Simulation summary

Pd3Y2Mg in P4/mmm by r²SCAN (remark: doubtful: the k-mesh, or the interpolation on it, may be too coarse) → lattice constant a 3.413 Å, unit cell dimension c 10.11 Å
Cu3SrO4 in Cmmm by r²SCAN → lattice constant a 5.469 Å, unit cell dimension b 10.92 Å, unit cell dimension c 3.559 Å, theoretical density 5.350 g/cm3, mean distance to the closest neighbouring atom 2.013 Å
ordered Sc0.2In0.6Al0.2N in Imm2 by HSE → lattice constant a 3.429 Å, unit cell dimension b 3.430 Å, unit cell dimension c 24.00 Å, theoretical density 5.724 g/cm3, mean distance to the closest neighbouring atom 2.074 Å
CuNiCo5 in I4mm by GGA-PBEsol → lattice constant a 2.448 Å, unit cell dimension c 24.61 Å, theoretical density 9.390 g/cm3, mean distance to the closest neighbouring atom 2.433 Å
ordered Si3.5Ge0.5C3 in R3m, at a pressure of 3 GPa by r2SCAN+rVV10 → lattice constant a 3.037 Å, unit cell dimension c 60.23 Å, theoretical density 3.533 g/cm3, mean distance to the closest neighbouring atom 1.909 Å, shortest Ge–neighbor distance in the first coordination shell 2.469 Å, maximum first-shell Ge–neighbour separation r_max 2.469 Å
ordered Ta0.5Nb0.5W3S6Se2 in Imm2 by rVV10 → lattice constant a 3.278 Å, unit cell dimension b 50.51 Å, unit cell dimension c 5.678 Å, theoretical density 7.338 g/cm3, mean distance to the closest neighbouring atom 2.489 Å
Nb13CuO33 in C2/m, +1.5% (100) biaxial strain by HSE → lattice constant a 22.27 Å, unit cell dimension b 3.853 Å, unit cell dimension c 15.67 Å, theoretical density 4.444 g/cm3, mean distance to the closest neighbouring atom 1.856 Å, shortest Cu–neighbor distance in the first coordination shell 1.815 Å; vs lab value: Nb13CuO33 (C2/m): a = 22.485, b = 3.818, c = 15.378 Å (single crystal, 294 K, single-crystal diffraction, on the paper's own axes)
Fe5Mn in Amm2 by GGA-PBEsol → lattice constant a 3.853 Å, unit cell dimension b 2.434 Å, unit cell dimension c 12.65 Å, theoretical density 9.352 g/cm3, mean distance to the closest neighbouring atom 2.382 Å